Simulation summary

At the PBEsol level, HfTaMo2 in P4/mmm shows a V/N of 17.0 A^3/atom.

At the SevenNet-l3i5 (machine-learned potential) level, Cu₂MgBa in R3m shows a V/N of 25.1 A^3/atom.

At the PET-OMat-S (machine-learned potential) level, AgPt₂Ir in Pmmm shows a V/N of 15.7 A^3/atom.

According to PET-MAD-S 1.6 (machine-learned potential), ordered Mg₀.₇₅Cd₀.₂₅Te in P4̄3m has a V/N of 34.1 A^3/atom.

According to LDA, ordered In₀.₈Al₀.₂P in Imm2 has a V/N of 23.8 A^3/atom.

According to SCAN, Ti₂TaZr in Fm3̄m has a V/N of 18.2 A^3/atom.

At the BEEF-vdW level, BaK2HfSe3S in P1 shows a V/N of 34.7 A^3/atom.

At the PBEsol level, SnHgAu₂SeTe₃ in Cm shows a V/N of 31.1 A^3/atom.

According to PET-MAD-S 1.6+D3(BJ) (machine-learned potential), BTe in Fmm2 has a V/N of 20.9 A^3/atom.

At the r2SCAN level, Hf₂NbTa₃C₆ in P3m1 shows a V/N of 11.5 A^3/atom.

At the BEEF-vdW level, SnMgAg in I4mm shows a V/N of 22.4 A^3/atom.

At the r2SCAN level, MnP-type NiGe (biaxially strained by -2% in the (001) plane) shows a V/N of 13.1 A^3/atom. When unstrained NiGe (Pnma) is measured, the volume is 13.40 Å³/atom (diffraction).

At the r2SCAN+D3(BJ)-ATM level, CuSrGe in P6₃/mmc (biaxially strained by -0.8% in the (112̄0) plane) shows a V/N of 22.8 A^3/atom.

At the PBEsol level, In₂Cs in Imma shows a V/N of 34.6 A^3/atom.

According to MS-PBEl, Sr2RuGa in R3m (+0.75% biaxial strain in the (0001) plane) has a V/N of 33.8 A^3/atom.

At the PET-OMat-S+D3(BJ) (machine-learned potential) level, GaPSe₄ in P4̄2c (1.5 GPa) shows a V/N of 25.3 A^3/atom.

At the LDA level, Ga4SnSb2Se in I-42m shows a V/N of 26.8 A^3/atom.

According to r2SCAN+D3(BJ)-ATM, Au₂AgNaSe₂ in C2/m has a V/N of 25.6 A^3/atom.

According to r2SCAN, CuCoHfSi₂ in I4̄m2 has a V/N of 13.5 A^3/atom.

According to OFR2, Pd₄YMg₃ in P4/mmm has a V/N of 17.0 A^3/atom.

According to r2SCAN, Rh₃IrFe in Cm (remark: not the ground state) has a V/N of 13.6 A^3/atom.

At the mBEEF level, NbPt2Ag in P4/mmm shows a V/N of 16.0 A^3/atom.

At the PBEsol level, MgYCuP2 in P3m1 shows a V/N of 18.4 A^3/atom.

According to WC, Zn₂InZr in I4̄m2 has a V/N of 18.2 A^3/atom.